Computed values

Formula  Space group  System  Method  Cell volume per atom [Å^3/atom]  observed
hexagonal ScNi3B2  P6/mmm  -  MACE-MPA-0 (machine-learned potential)  10.5  -
rhombohedral CaAl2As2  R-3m  -  N12-SX  22.9  -
hexagonal LiSrP  P-6m2  -2.4% biaxial strain parallel to (11-20)  DFT (r2SCAN)  21.6  -
cubic Mn3Ge  Fm-3m  -  r²SCAN+rVV10  13.7  -
tetragonal YZrInGa  P4mm  -  OFR2  21.5  -
orthorhombic Cd2HgMgS4  Pmm2  -  PET-OMat-S (machine-learned potential)  25.5  -
tetragonal Mg2TiGa  P4/mmm  -  rSCAN  17.7  -
beta-lutetium orthoborate  -  -  DFT (PBEsol)  11.2  volume 11.31 Å³/atom (diffraction)